DFT results

compound & symmetry & system & functional & remark & result & lab value \\
\hline
VSe & P63/mmc & +2% uniaxial strain along [0001] & HSE06 & not the ground state; without LO-TO splitting & highest-frequency Γ mode without LO–TO splitting 255 cm-1 & - \\
Ag2AsLiSe4 & I-4 & - & HSEsol & - & m_e* 0.18 m₀ & - \\
TaNbW2Mo8 & P-1 & +1.2% biaxial strain in the (100) plane & r2SCAN & doubtful & strain energy 5.985 meV atom⁻¹ & - \\
calcium bismuth sulfide CaBi2S4 & C2/m & - & PBEsol & - & static dielectric constant 26 & - \\
barium strontium calcium iodide BaSrCa2I8 & Immm & - & optB88-vdW & - & E_f -2.1 eV/atom & - \\
CoPb2 intermetallic & I4/mcm & - & PBEsol & - & volume per atom 20 Å³ per atom & - \\
calcium vanadium oxide Ca3VO4 & P2/c & - & r2SCAN & - & E_f -2.9 eV/atom & - \\
KInS2 & I-4m2 & - & WC & doubtful: it includes the strain energy of another functional's geometry & E_f -0.9 eV/atom & - \\
magnesium bismuth fluoride MgBi2F12 & P-1 & - & HSE06+D3(BJ) & - & m_e* 0.95 m₀ & - \\
CaGe2O5 & P-1 & under biaxial strain of -1% in the (100) plane & HISS & - & volume per atom 11 Å³ per atom & unstrained CaGe2O5 (P-1): volume 11.35 Å³/atom (diffraction) \\
Cs2TlInO4 & P2/m & - & TASK & doubtful & hole conductivity effective mass (directional harmonic mean) 1.201 m₀ & - \\
MgHfIrAl & F-43m & - & HSE06 & - & strong-absorption onset (α = 10 μm⁻¹) 2.369 eV; optical reflectance for 589 nm light 41.75 %; refractive index at a wavelength of 589 nm 4.652; Im(ñ) at 589 nm 0.056; refractive index at a wavelength of 193 nm 1.815; Im(ñ) at 193 nm 3.107 & - \\
ScYSe3 & P21/m & - & r2SCAN & doubtful & m_e* 0.88 m₀ & - \\
Be2SeTe3Zn2 & C2 & - & PET-MAD-S 1.6 (machine-learned potential) & - & bulk modulus K 54 GPa & - \\
ZrMn2Co2Cu & Imm2 & - & AM05 & not the ground state; doubtful: it includes the strain energy of another functional's geometry & E_f -0.1 eV/atom & - \\
HgP2 & P63/mmc & - & PBEsol & without LO-TO splitting & highest-frequency Γ mode without LO–TO splitting 510 cm-1 & - \\
SrHgIn2Ge & I4mm & - & BEEF-vdW & - & E_f -0.2 eV/atom & - \\
LiSScTe & P3m1 & - & HSE06 & - & theoretical energy gap 1.8 eV & - \\
Pt2Se5TaTe & Cm & - & r2SCAN+D3(BJ)-ATM & - & E_f -0.5 eV/atom & - \\
Ge2HfO8Ti & I-4 & - & TPSSh & - & theoretical minimum direct band gap 3.752 eV & - \\
HfIrAuIn intermetallic & F-43m & - & r2SCAN & - & volume per atom 18 Å³ per atom & - \\
YAgZrS4 & Imma & - & r2SCAN & - & m_e* 0.38 m₀ & - \\
AgSi & P21/m & on the lattice of MgSi & LDA & - & theoretical energy gap 0.0 eV & - \\
TiTaMnPt intermetallic & F-43m & - & r2SCAN & without LO-TO splitting & highest-frequency Γ mode without LO–TO splitting 243 cm-1 & - \\